{"formula": "MgCN2", "sg": "R-3m, rhombohedral", "case": "+3% uniaxial strain along [0001], other dimensions held", "xc": "DFT-HSE06", "theoretical VBM–CBM gap [eV]": 4.8}
{"formula": "La2TeSeO6F2", "sg": "P1, triclinic", "xc": "DFT-PBEsol", "reciprocal of the direction-averaged inverse hole effective mass [m₀]": 1.984, "G_Hill [GPa]": 15.28, "VRH-averaged elastic modulus E [GPa]": 38.71, "max. Γ phonon freq. (computed cell) [1/cm]": 808.2, "energy relative to the composition-weighted average of LaSeO3F and LaTeO3F in their P-1 forms [meV atom⁻¹]": 0.835, "Poisson's ratio (Voigt–Reuss–Hill average)": 0.267}
{"formula": "PdSbAs", "sg": "Pmn21", "xc": "HISS", "D(E) averaged from about 0.2 eV below to about 0.2 eV above EF [states/eV per atom]": 0.255}
{"formula": "LuYB2", "sg": "P-1, triclinic", "xc": "DFT-HSE06", "D(E) averaged from about 0.4 eV below to about 0.4 eV above EF [states/eV per atom]": 0.472, "max. Γ phonon freq. (computed cell) [1/cm]": 916.5, "energy relative to the composition-weighted average of YB and LuB in their Cmcm forms [meV atom⁻¹]": 1.902}
{"formula": "SnTaTiHf", "sg": "P4mm, tetragonal", "xc": "PET-OMat-S (machine-learned potential)", "V/N [Å3/atom]": 20}
{"formula": "AlInCu2S3Se", "sg": "P1, triclinic", "xc": "DFT (LDA)", "reciprocal of the direction-averaged inverse hole effective mass [m₀]": 0.380}
{"formula": "Cd5MgS4Se2", "sg": "Pmm2", "xc": "BEEF-vdW", "V/N [Å3/atom]": 27}
{"formula": "Rh10ScZr", "sg": "C2/m, monoclinic", "case": "-2.25% uniaxial strain along [100]", "xc": "DFT-HSE06", "theoretical VBM–CBM gap [eV]": 0.0}
{"formula": "CdSc2S4", "sg": "P-42m", "xc": "PET-OMat-S (machine-learned potential)", "B0 [GPa]": 27}
{"formula": "Au3PdTa2", "sg": "P4mm, tetragonal", "xc": "DFT-HSE06", "theoretical VBM–CBM gap [eV]": 0.0}
{"formula": "SiP", "sg": "R-3m, rhombohedral", "case": "+1% biaxial strain in the (0001) plane", "xc": "HSE06+D3(BJ)", "theoretical smallest valence-to-conduction band gap at the same k-point [eV]": 2.564, "experimental value": "unstrained SiP (Cmc21): band gap 1.71 eV"}
{"formula": "A15 SnTa3", "case": "-1.5% uniaxial strain along [111]", "xc": "PET-OMAD-S (machine-learned potential)", "E(ε) − E(0) [meV atom⁻¹]": 1.352, "uniaxial tensile stress (negative in compression) [GPa]": -1.672}
{"formula": "AlGaIn3P5", "sg": "Imm2, orthorhombic", "xc": "PET-OMAD-S (machine-learned potential)", "B0 [GPa]": 71}
{"formula": "CuSr2O3", "sg": "Immm, orthorhombic", "xc": "optPBE-vdW", "D(E) averaged from about 0.2 eV below to about 0.2 eV above EF [states/eV per atom]": 0.128}
{"formula": "BaMnGa2Ge", "sg": "P4/mmm", "case": "+2.4% biaxial strain in the (100) plane, other dimensions held", "xc": "DFT-PBEsol", "remark": "without LO-TO splitting", "highest phonon wavenumber at q = 0 (without LO–TO splitting) [1/cm]": 324}
{"formula": "Al2InP2N", "sg": "Imm2, orthorhombic", "xc": "PET-OMat-S+D3(BJ) (machine-learned potential)", "E_f [eV/atom]": -0.6}
{"formula": "W2Ti3", "sg": "R-3m, rhombohedral", "xc": "LAK", "V/N [Å3/atom]": 17}
{"formula": "PbLi2GeTeS2Se", "sg": "Cm, monoclinic", "xc": "optB88-vdW", "average electron effective mass [m₀]": 0.37}
{"formula": "Ag2VAsO6", "sg": "P-1", "xc": "DFT-r2SCAN", "lowest q = 0 optical phonon frequency ν_opt (minus sign if imaginary) [1/cm]": 26.12, "relative permittivity εr (electronic contribution, averaged over directions)": 4.761, "isotropically averaged refractive index n(λ → ∞)": 2.182}
{"formula": "AlIn5Sb5As", "sg": "P3m1, trigonal", "xc": "vdW-DF", "remark": "doubtful: it includes the strain energy of another functional's geometry", "E_f [eV/atom]": -0.1}
{"formula": "Sc6S2Se2Te5", "sg": "C2/m, monoclinic", "xc": "vdW-DF-cx", "theoretical smallest valence-to-conduction band gap at the same k-point [eV]": 0.637}
{"formula": "Pt3Mo", "sg": "P4/mmm, tetragonal", "xc": "DFT-PBEsol", "C13 [GPa]": 219.2, "C33 [GPa]": 436.4, "C44 [GPa]": 119.2, "Poisson's ratio (Voigt–Reuss–Hill average)": 0.318, "longitudinal acoustic velocity (polycrystalline average) [km/s]": 4.898, "transverse acoustic velocity vT in polycrystalline form [km/s]": 2.530}
{"formula": "BaSr4Te5", "sg": "I4/mmm, tetragonal", "xc": "DFT-r2SCAN", "theoretical density [g/cm3]": 4.785, "average nearest-neighbour interatomic distance [angstrom]": 3.349, "a-axis length [angstrom]": 4.802, "lattice parameter c [angstrom]": 33.88, "average distance from the Te site to its 6 nearest neighbors [angstrom]": 3.393}
{"formula": "SnCu2STeSe", "sg": "P2_1, monoclinic", "xc": "vdW-DF-cx", "remark": "doubtful: the gap is so narrow that the bands may be crossed or inverted", "theoretical VBM–CBM gap [eV]": 0.0}
{"formula": "Pd8CuCo", "sg": "Cmmm, orthorhombic", "xc": "r2SCAN+rVV10", "magnetic moment per atom [Bohr magnetons per atom]": 0.4}
{"formula": "RuYNaH6", "sg": "F-43m, cubic", "xc": "N12", "G_Hill [GPa]": 48.05, "VRH-averaged elastic modulus E [GPa]": 117.5, "C11 [GPa]": 134.3, "C12 [GPa]": 38.81, "C44 [GPa]": 48.24}
{"formula": "Cs4Sn3PbSb4", "sg": "P3m1", "case": "-0.8% biaxial strain in the (10-10) plane", "xc": "DFT-PBEsol", "E(ε) − E(0) [meV atom⁻¹]": 0.538, "direction-averaged in-plane stress σip (positive for tension) [GPa]": -0.269}
{"formula": "TaSi2", "sg": "Fddd, orthorhombic", "case": "+6.75% shear strain between [100] and [001]", "xc": "DFT-HSE06", "lowest q = 0 optical phonon frequency ν_opt (minus sign if imaginary) [1/cm]": 146.1}
{"formula": "MgBi2O6", "sg": "P-31m", "xc": "PET-OMAD-S (machine-learned potential)", "B0 [GPa]": 91}
{"formula": "AlIn4P5", "sg": "I-4m2, tetragonal", "xc": "revTPSS", "reciprocal of the direction-averaged inverse hole effective mass [m₀]": 0.190}
{"formula": "SnGe7", "sg": "P-4m2, tetragonal", "xc": "optB86b-vdW", "theoretical VBM–CBM gap [eV]": 0.0, "experimental value": "SnGe7 (alloy, Fd-3m): band gap 0.44 eV (film, 295 K, micro-photoluminescence peak of the direct band-edge emission)"}
{"formula": "Rh3Nb2Ta", "sg": "P4/mmm, tetragonal", "xc": "DFT (LDA)", "theoretical VBM–CBM gap [eV]": 0.0}